ordered MgSe0.5Te0.5 (P4/mmm) / N12 / C13 27.20 GPa / C33 111.6 GPa / C44 34.47 GPa / Poisson's ratio from the Hill-averaged bulk and shear moduli 0.222 / vL (polycrystal) 4.746 km/s / isotropic aggregate VS 2.836 km/s
As2 La1 Ru1 (R-3m) / r2SCAN meta-GGA / θD from the mean sound velocity 269.1 K
MgAgZn2Se4 (I-42m) / HSE06 hybrid DFT (remark: doubtful: the average over energy may be far from the value at the Fermi level itself, and can even change the other way) / density of states within about 0.2 eV of the Fermi energy 0.501 states/eV per atom
Ca1 Ge1 Zn1 (Cmcm) / r²SCAN+rVV10 / density of states within about 0.4 eV of the Fermi energy 0.225 states/eV per atom
Hf1 N2 V1 (P-6), on the lattice of NbVN2 / DFT-LDA / density of states within about 0.4 eV of the Fermi energy 0.578 states/eV per atom
Ni3 Pd1 (I4/mmm) / HSE06 hybrid DFT / bulk modulus 146 GPa
In3 Sc2 Se6 Y1 (C2/m) / DFT-LDA (remark: doubtful: the gap is so narrow that the bands may be inverted) / conduction-band effective mass 0.72 m_e
S2 Te1 Zn3 (I-4m2) / Stillinger-Weber (force field) / bulk modulus 90 GPa
Al2 O4 Sr1 (C2) / PET-OMat-S (machine-learned potential) / cell volume per atom 14.2 Å³/atom; vs experimental value: Al2 O4 Sr1 (P21): volume = 13.71 Å³/atom (diffraction)
Mo1 Pd3 (R-3m) / MACE-MPA-0 (machine-learned potential) / softest optical mode frequency at q = 0 (negative if unstable) 70.28 1/cm
zinc-blende HgTe, -0.5% uniaxial strain along [110] / B3PW91 (remark: doubtful: the reference from which the result counts may be unsound) / total energy per atom referenced to zero strain -1.041 meV atom⁻¹
Li1 Mg1 Sb1 (P63mc) / PET-OMat-S (machine-learned potential) / cell volume per atom 24.6 Å³/atom
chalcopyrite-type BeSiP2 / PET-OMAD-S (machine-learned potential) / bulk modulus 93 GPa
Cl3 Hg3 N1 (Pm) / HSE06 hybrid DFT / softest optical mode frequency at q = 0 (negative if unstable) 12.60 1/cm
Ba4FeCoO6 (C2/m) / PBEsol+SOC / magnetic moment 0.39 μ_B/atom
Cu1 Ga1 Mn1 (P63/mmc), +1.6% biaxial strain in the (11-20) plane / GGA-PBEsol / softest optical mode frequency at q = 0 (negative if unstable) 65.64 1/cm